Calculated properties

crystal & space group & case & functional & result & observed \\
\hline
LiAgPb2I6 & R3 & - & GGA-PBEsol & theoretical minimum direct energy gap 2.333 eV & - \\
cadmium metavanadate & #12 & keeping the ZnV$_{2}$O$_{6}$ lattice & DD-RSH-CAM & theoretical minimum direct energy gap 5.405 eV & - \\
aluminum vanadate & #63 & - & GGA-PBEsol & theoretical minimum direct energy gap 3.167 eV & - \\
ordered Ge$_{0.25}$Si$_{0.75}$ & #122 & uniaxially strained by +3% along [100] & GFN1-xTB (tight binding) & theoretical minimum direct energy gap 0.306 eV & - \\
chalcopyrite Ga$_{0.5}$Al$_{0.5}$N & - & - & HSE06 & theoretical minimum direct energy gap 4.238 eV & - \\
AgAuAl2O4 & P-6m2 & at 10 GPa & sX-LDA & theoretical minimum direct energy gap 3.317 eV & - \\
GeBi$_{4}$STe$_{6}$ & #164 & - & LDA & theoretical minimum direct energy gap 0.393 eV & - \\
Ga$_{3}$Al$_{2}$N$_{4}$P & #8 & under biaxial strain of -1% in the (010) plane & HSE06 & theoretical minimum direct energy gap 1.659 eV; energy relative to the unstrained structure 2.898 meV atom⁻¹; avg. in-plane stress (+ = tension) -3.781 GPa & - \\
cubic boron arsenide & - & uniaxially strained by +1% along [001] & GW (G0W0 from PBEsol) & theoretical minimum direct energy gap 4.036 eV & unstrained BAs (zinc blende, F-43m): smallest direct gap = 4.12 eV (300 K, spectroscopic ellipsometry) \\
wurtzite AlN & P63mc & - & vdW-DF2 & theoretical minimum direct energy gap 4.207 eV & band gap = 6.0 eV (direct) \\
PbCd$_{3}$S$_{4}$ & #8 & under biaxial strain of +2% in the (100) plane & r2SCANh & theoretical minimum direct energy gap 2.686 eV & - \\
InGaN2 & I-42d & +1% biaxial strain in the (001) plane, other dimensions held & r2SCAN0 & theoretical minimum direct energy gap 2.241 eV & In0.5Ga0.5N (alloy, wurtzite, P63mc): band gap = 1.75 eV (film, 295 K, optical absorption) \\
CdZn$_{4}$STe$_{4}$ & #82 & - & PBE0-1/3 & theoretical minimum direct energy gap 3.260 eV; shear modulus (VRH average) 24.13 GPa; Hill-averaged Young's modulus 62.69 GPa; stiffness matrix element C11 79.00 GPa; stiffness matrix element C12 35.27 GPa; stiffness matrix element C13 41.59 GPa & - \\
HfPt$_{3}$S$_{8}$ & #164 & +3% biaxial strain parallel to (0001), zero out-of-plane strain & HISS+SOC & theoretical minimum direct energy gap 2.058 eV & - \\
calcium hexafluorosilicate & #225 & - & DD-r2SCANH & theoretical minimum direct energy gap 14.33 eV & - \\
trifluorosilane & #36 & 6 GPa & DD-r2SCANH & theoretical minimum direct energy gap 13.59 eV & - \\
LaLuCu2O2Se2 & P4mm & - & r2SCAN+D3(BJ)-ATM & theoretical minimum direct energy gap 1.535 eV & - \\
In$_{2}$BiSbS$_{6}$ & #31 & - & HSE06 & theoretical minimum direct energy gap 2.404 eV & - \\
Mg$_{2}$ZnCdPt$_{2}$O$_{8}$ & #44 & uniaxially strained by +0.5% along [010] & mBJ & theoretical minimum direct energy gap 2.402 eV & - \\
beta-Al2TiO5 & Cmcm & +2% uniaxial strain along [001], other dimensions held & HSE06 & theoretical minimum direct energy gap 5.014 eV & - \\
RbNa2H3 & Immm & -0.75% uniaxial strain along [001] & HSE06 & theoretical minimum direct energy gap 4.178 eV; energy relative to the unstrained structure 0.103 meV atom⁻¹; σ$_{uniaxial}$ (tensile > 0) -0.239 GPa & - \\
ordered Cs$_{0.5}$Rb$_{0.5}$S & #44 & - & TPSS & theoretical minimum direct energy gap 2.326 eV & - \\
Al3As2Sb & I-4m2 & at 2 GPa & HSEsol & theoretical minimum direct energy gap 1.913 eV & - \\
CdGaSbSe & #160 & under biaxial strain of -3% in the (0001) plane & r2SCAN0 & theoretical minimum direct energy gap 1.635 eV & - \\
ordered LiCl$_{0.5}$Br$_{0.5}$ & #115 & 1 GPa & LDA & theoretical minimum direct energy gap 4.971 eV & - \\
PbMgSeTe & #160 & - & SCAN & theoretical minimum direct energy gap 1.304 eV & - \\
wurtzite indium phosphide & #186 & under biaxial strain of -2.4% in the (11-20) plane & HSE06 & theoretical minimum direct energy gap 1.576 eV & InP (P63mc): band gap = 1.42 eV (nanostructure, 300 K, photoluminescence) \\
xenotime-type scandium arsenate & - & - & HSE06 & theoretical minimum direct energy gap 5.952 eV & - \\
K$_{2}$RbBiF$_{6}$ & #146 & under biaxial strain of +3% in the (11-20) plane & HSE06 & theoretical minimum direct energy gap 6.274 eV & - \\
CsCaSbBr$_{6}$ & #149 & - & r²SCAN & theoretical minimum direct energy gap 3.427 eV & - \\
Cd4Hg2S4TeSe & P1 & - & PBEsol0 & theoretical minimum direct energy gap 1.650 eV & - \\
tungsten trioxide & #57 & +1.5% strain along [100], no Poisson relaxation & HSE06 & theoretical minimum direct energy gap 2.678 eV & unstrained WO3 (P21/c): smallest direct gap = 3.5 eV (direct optical gap, photoelectrochemical) \\